Computed values

[PBE] TaVH [Fdd2, orthorhombic]: formation energy from the elements = -0.11 eV per atom
[CHGNet 0.3.0 (machine-learned potential)] ordered Hf0.5Zr0.5O2 [P2_1/m, monoclinic]: mean atomic volume = 11.5 Å³/atom
[RPBE] rock-salt SnSe, (001) surface, 12.0 Å film: surface energy σ = 0.07 J/m2
[LDA] CsRbSn4Cl5Br5 [P1]: formation energy from the elements = -1.41 eV per atom
[PBEsol+D3(BJ)] ordered InSe0.5S0.5 [P3m1, trigonal], sheet, 4 layers: calculated lowest direct bandgap = 0.735 eV
[PBEsol] TiAl, (110) film, about 8 Å thick ({100} on the underlying cubic axes), with Hg for the outermost Al: work function Φ = 4.25 eV
[PET-OMAD-S (machine-learned potential)] NbRu2Ir [P4/mmm, tetragonal], point defect Ru_{Ir}[0], 32-atom cell, from the pure elements: defect formation energy = 0.80 eV
[PBE] ScGaAlN3 [I4mm]: mean atomic volume = 10.1 Å³/atom
[LDA] alpha-SrSi2, (001) surface, 8.1 Å film: calculated band gap = 0.00 eV; vs expt.: bulk SrSi2 (SrSi2 type, P4332): band gap 0.04 eV (thermal gap from carrier density at 180-300 K, Hall carrier density)
[PBE] HfWVIrO8 [Pmmm, orthorhombic] (remark: doubtful: it includes the strain energy of another functional's geometry): ΔH_mix relative to HfWV2O8 (Pmmm) and HfWIr2O8 (Pmmm) = 11.44 meV atom⁻¹
[PBEsol] ordered CsBr0.5Cl0.5 [R-3m, rhombohedral], (11-20) surface, 7.5 Å film: surface energy σ = 0.20 J/m2
[PBEsol] Ir2SbAsS2 [P2_1, monoclinic]: unit cell dimension a = 5.908 Å, lattice parameter b = 5.908 Å, unit-cell parameter c = 5.916 Å, density = 10.38 g cm⁻³, nearest-neighbor distance averaged over all atoms = 2.396 Å, conventional-cell β = 91.40 deg
[PBE] MoNiP [P-62m, hexagonal], point defect As_{P} (3-fold site), 1 in 9: substitutional energy = 1.22 eV
[LDA] Ba2SrTi3O9 [P4mm], neutral Ti vacancy (site 1 of 3), 30-atom cell (remark: doubtful: the moment doesn't fit the electron count, so bands are partly filled on this k-mesh): total magnetization of the cell = 3.826 μB, largest on-site spin moment = 0.551 μB
[PBE] reidite (ZrSiO4) [I4_1/a, tetragonal], point defect In_{Zr}, 25% In: total magnetization of the cell = 0.998 μB, largest on-site spin moment = 0.077 μB
[PBE] ilmenite-type NiTiO3: calculated band gap = 1.05 eV
[r²SCAN] L10 PtPd, point defect Fe_{Pt}, under -0.75% of biaxial strain in the (001) plane, 25% Fe: density of electronic states g(E) within roughly 0.4 eV on either side of the Fermi level = 1.051 states/eV per atom, DOS spin polarization near E_F = -34.35 %, total magnetization of the cell = 5.738 μB, largest on-site spin moment = 3.558 μB
[WC] Ga2LuScO6 [Cm, monoclinic] (remark: doubtful): m_h* (harmonic average over directions) = 1.610 mₑ
[PBEsol] Sc2Zn2InGaO8 [Cm, monoclinic]: density = 5.249 g cm⁻³, nearest-neighbor distance averaged over all atoms = 1.994 Å, unit cell dimension a = 17.59 Å, lattice parameter b = 3.346 Å, unit-cell parameter c = 5.770 Å, conventional-cell β = 96.63 deg
[WC] double perovskite Ba2ZnWO6: mean atomic volume = 13.3 Å³/atom; vs expt.: volume 13.37 Å³/atom (diffraction)
[PBE] β-InGaO3, (100) surface, 6.4 Å film (remark: doubtful: it includes the strain energy of another functional's geometry): surface energy σ = 0.44 J/m2
[r²SCAN] L10 NiCu [P4/mmm, tetragonal], (110) surface, 10.5 Å film (remark: doubtful: it includes the strain energy of another functional's geometry): surface energy σ = 2.16 J/m2
[rev-vdW-DF2] SnPtS2Se2 [Pm], sheet, 1 layer (remark: doubtful): valence band maximum below the vacuum level = 6.10 eV
[HSE06] GeSn2N4 [P2_1/m, monoclinic], (010) surface, 8.3 Å film: calculated lowest direct bandgap = 1.110 eV